Within r2SCAN+rVV10, Zr$_2$SbSe$_6$ [P$\bar{3}$1m, no. 162] is found to have a volume of 26.3 Å³ per atom.

Li$_7$MgSi$_8$O$_7$N$_9$ [P1, no. 1] was studied in HSE06 hybrid DFT, where its calculated bandgap energy equals 5.63 eV.

manganese(II) fluoride [I4$_1$/amd, no. 141] was studied in r2SCAN+U, where its magnetic moment equals 0.00 μB per atom.

A P-for-S substitution in Li$_2$HgAl$_2$S$_5$ [Cm, no. 8] was studied in r2SCAN, against HSE06's band edges, where its depth of the donor charge transition level from the CBM equals 2.34 eV, its acceptor ionisation energy (E$_A$ − E$_V$) equals 1.21 eV, its trap depth of the deepest defect level, relative to the nearest band edge equals 1.21 eV, its peak position of the acceptor luminescence band equals 1.77 eV and its classical energy barrier to non-radiative capture at the defect equals 1.98 eV.

SrLaMgHfO$_5$F [P2$_1$, no. 4] was studied in HSE06 hybrid DFT, where its volume equals 13.3 Å³ per atom.

Within r2SCAN meta-GGA, Li$_3$Au$_5$ [Cmmm, no. 65] (slab: large) (remark: +1.17 eV on another face) is found to have a difference in adsorption energies (H minus S) at the r²SCAN level of 0.95 eV.

Li$_3$ThSnAs$_3$ [R$\bar{3}$m, no. 166] was studied in HSEsol, where its E$_{form}$ equals -0.83 eV per atom.

Within r2SCAN meta-GGA, a (001)-oriented Mn$_2$Pd$_5$Pb surface [C2/m, no. 12] (remark: on (001), next to Pd) is found to have a dissociation barrier of adsorbed H$_2$S (r2SCAN) of 0.26 eV, a transition-state energy E$_{TS}$ for dissociative adsorption of H$_2$S (r²SCAN) of -0.01 eV and a dissociative chemisorption energy of H$_2$S with fragments on neighbouring sites at the r²SCAN level of -0.73 eV.

Within r2SCAN meta-GGA, Chevrel-phase UMo$_6$S$_8$ is found to have a crystallographic density D$_x$ of 6.47 g/cc, an E$_{hull}$ (compound itself excluded from the hull) of -54 meV atom⁻¹, a crystal binding energy relative to isolated atoms of 5.21 eV per atom and a DOS(E$_F$) of 0.42 per eV per atom.

Pb$_3$As$_2$S$_8$ [R$\bar{3}$c, no. 167] was studied in r2SCAN meta-GGA, where its crystallographic density D$_x$ equals 4.99 g/cc, its E$_{hull}$ (compound itself excluded from the hull) equals 9 meV atom⁻¹ and its crystal binding energy relative to isolated atoms equals 3.28 eV per atom.

a (01$\bar{1}$2)-oriented V$_9$N$_4$ surface [R$\bar{3}$m, no. 166] was studied in r2SCAN meta-GGA, where its work function equals 3.90 eV.

Experimentally, InTe (P63/mmc) has a band gap of 1.8 eV (film, 2 layers, scanning tunnelling spectroscopy). indium monotelluride [P6$_3$/mmc, no. 194] was studied in HSE06 hybrid DFT, where its calculated lowest direct bandgap equals 1.07 eV and its calculated band gap with SOC equals 0.96 eV.

HgBe4Te5 [I-4] was studied in r2SCAN+rVV10, where its calculated lowest direct bandgap equals 2.49 eV.

Sr5LaAlHf3Ge2O18 [Cm] (against: GaN) was studied in DD-RSH-CAM, where its bandgap calculated with the DD-RSH-CAM functional equals 7.73 eV.

Y$_5$Ge$_3$ [P6$_3$/mcm, no. 193] (elements: metals) was studied in r2SCAN meta-GGA (remark: another defect is cheaper), where its minimum anti-site pair energy equals 5.07 eV.

In the lab, BaWO4 (scheelite, I41/a) shows a bulk modulus of 52 GPa (300 K, powder x-ray diffraction under pressure). barium tungstate [P2$_1$/c, no. 14] was studied in r2SCAN meta-GGA, where its B$_0$ equals 66 GPa.

Within r2SCAN meta-GGA, TaPtAl [F$\bar{4}$3m, no. 216] is found to have a B$_0$ of 190 GPa.

Within r2SCAN meta-GGA, In$_{14}$Hf$_7$Zr$_{13}$N$_{30}$ [Pm, no. 6] is found to have a calculated bandgap energy of 0.00 eV.

Within r2SCAN meta-GGA, a (011)-oriented Hf$_{15}$OsO$_{32}$ surface [P1, no. 1] is found to have a specific surface energy of 1.23 J m-2.

Within r2SCAN+rVV10, BaPd$_3$O$_7$ [R$\bar{3}$, no. 148] is found to have a volume of 14.9 Å³ per atom.

As measured, GaN (P63mc) has a volume of 11.52 Å³/atom (diffraction). Within HSE06 hybrid DFT, wurtzite gallium nitride [P6$_3$mc, no. 186] is found to have a volume of 11.4 Å³ per atom.

Within r2SCAN meta-GGA, a (11$\bar{2}$4)-oriented CoMoN$_2$ surface [P6$_3$/mmc, no. 194] is found to have a work function of 4.54 eV.

Ta$_{14}$W$_2$Sb [I4/mmm, no. 139] was studied in r2SCAN+rVV10, where its modulus of rigidity equals 65 GPa and its Young modulus equals 178 GPa.

a (10$\bar{1}$0)-oriented Ba$_2$PdPt surface [P$\bar{3}$m1, no. 164] was studied in r2SCAN meta-GGA, where its work function equals 1.84 eV.

Within r2SCAN meta-GGA, the (510) surface of Fe3Sn4 [C2/m] is found to have a work function of 4.30 eV.

Within r2SCAN meta-GGA, Mg2S2Cl3 [P-1] is found to have a crystallographic density D$_x$ of 1.94 g/cc, an E$_{hull}$ (compound itself excluded from the hull) of 80 meV atom⁻¹ and a crystal binding energy relative to isolated atoms of 3.44 eV per atom.

Within r2SCAN meta-GGA, Ba$_2$HfTaO$_6$ [Fm$\bar{3}$m, no. 225] is found to have a minimum directional plasma frequency of 3.59 eV, a maximum plasma frequency over all directions of 3.59 eV, a plasma frequency ω$_p$ along a of 3.59 eV, a plasma frequency ω$_p$ along b of 3.59 eV, a plasma frequency ω$_p$ along c of 3.59 eV and a √⟨v_F²⟩ of 5.69 10⁵ m/s.

Sc$_6$GeC$_2$Se$_3$ [C2/m, no. 12] was studied in r2SCAN meta-GGA, where its magnetic moment equals 0.00 μB per atom.

Within r2SCAN meta-GGA, LuPtAl [Pnma, no. 62] is found to have a modulus of rigidity of 44 GPa and a Young modulus of 118 GPa.

a (010)-oriented Zr$_2$RhPt$_7$ surface [Cmmm, no. 65] was studied in r2SCAN meta-GGA, where its specific surface energy equals 1.71 J m-2.

Within a learned potential, on slabs that it relaxed and DFT didn't, Sm3Ni4Si4I [I-4m2] is found to have a weighted surface energy ⟨γ⟩ from the Wulff construction (slabs optimised with an ML potential, not with DFT) of 0.90 J m-2, an area fraction of the dominant facet family in the Wulff shape (MLIP-relaxed slabs, no DFT relaxation) of 54 %, a flatness of the Wulff polyhedron based on surface slabs relaxed only with a machine-learned force field of 2.72, an equilibrium morphology elongation (slabs optimised with an ML potential, not with DFT) of 1 and a sphericity Ψ of the Wulff construction from slabs optimized with a machine-learned interatomic potential and not with DFT of 0.79.

iron(III) tellurite [P6$_3$/m, no. 176] was studied in r2SCAN meta-GGA, where its magnetic moment equals 0.00 μB per atom.